Calculated properties

As measured, NbNO (P21/c) has an optical gap of 2.1 eV (at an unstated temperature, on a film). DFT-PBE predicts that NbNO (space group #109) has a computed smallest direct gap of 1.503 eV.
PBE+D3(BJ) gives Rb4GeS4 (space group #215) a computed smallest direct gap of 2.296 eV.
DFT-r2SCAN predicts that Sc3Ga2AlN6 (space group #8) has a computed smallest direct gap of 2.618 eV.
DFT-r2SCAN predicts that In2Ga5As7 (space group P1) (-2.4% biaxial strain in the (100) plane) has a computed smallest direct gap of 0.611 eV.
DFT-PBE predicts that a two-dimensional (2D) nanosheet of CdBrI (+0.8% biaxial strain in its plane) has a computed smallest direct gap of 2.558 eV.
revPBE+SOC gives a two-dimensional (2D) nanosheet of ordered W0.5Mo0.5S2 (+0.75% uniaxial strain in its plane, at right angles to a shortest lattice vector) a computed smallest direct gap of 1.494 eV.
GLLB-SC gives Ba3ZrTi2O9 (space group #25) (at 16 GPa) a computed smallest direct gap of 4.244 eV.
DFT (LDA) predicts that Pb3SnO4 (space group Pm) (+2% biaxial strain in the (001) plane) has a computed smallest direct gap of 1.278 eV.
PBE+D3(BJ) gives TiSnS4 (space group #164) a computed smallest direct gap of 0.540 eV.
mBJ predicts that YInAlN3 (space group #107) has a computed smallest direct gap of 1.801 eV.
DFT-PBEsol predicts that Na3LiCl3I (space group R3m) has a computed smallest direct gap of 2.739 eV.
DFT (LDA) predicts that Mg2CdZn5O8 (space group #8) (+1% biaxial strain in the (001) plane) has a computed smallest direct gap of 0.839 eV.
DFT-PBE predicts that ZnSiO3 (space group #155) (+1.2% uniaxial strain along [0001]) has a computed smallest direct gap of 3.264 eV.
DFT-HSE06 predicts that Sr2ZnWO6 (space group P21/c) (+1.5% biaxial strain in the (001) plane) has a computed smallest direct gap of 4.661 eV.
GW (G0W0 from PBEsol) gives AlBN2 (space group #156) a computed smallest direct gap of 6.622 eV.
rSCAN predicts that ordered Ge0.5Si2.5N4 (space group #6) (-2% biaxial strain in the (001) plane) has a computed smallest direct gap of 4.876 eV.
DFT (LDA) predicts that ScGaAl2N4 (space group #8) (-4.5% uniaxial strain along [010]) has a computed smallest direct gap of 3.249 eV.
Measurements on BN (hexagonal (layered), P63/mmc) find a smallest direct gap of 6.42 eV (film, 300 K, photocurrent excitation spectroscopy). GFN1-xTB (tight binding) gives BN (space group #187) (+2% biaxial strain in the (0001) plane, other dimensions held) a computed smallest direct gap of 3.820 eV.
DFT-HSE06 gives Y3Sc4InN8 (space group #6) (at 6 GPa) a computed smallest direct gap of 1.457 eV.
GFN1-xTB (tight binding) gives a two-dimensional (2D) nanosheet of ordered PtSe0.25S1.75 (+0.5% biaxial strain in its plane) a computed smallest direct gap of 1.467 eV.
HSE06@PBE gives In4AlBN6 (space group P3m1) (at 16 GPa) a computed smallest direct gap of 1.209 eV.
DFT-HSE06 predicts that Cs2SnBr4Cl2 (space group #139) has a computed smallest direct gap of 2.575 eV.
As measured, Na3Sb (P63/mmc) has a band gap of 1.1 eV (α). GW (G0W0 from PBE) gives hexagonal Na3Sb a computed smallest direct gap of 1.020 eV.
GW (G0W0 from PBEsol) gives ordered Sc0.5Al0.5N (space group #156) (at 4 GPa) a computed smallest direct gap of 4.584 eV.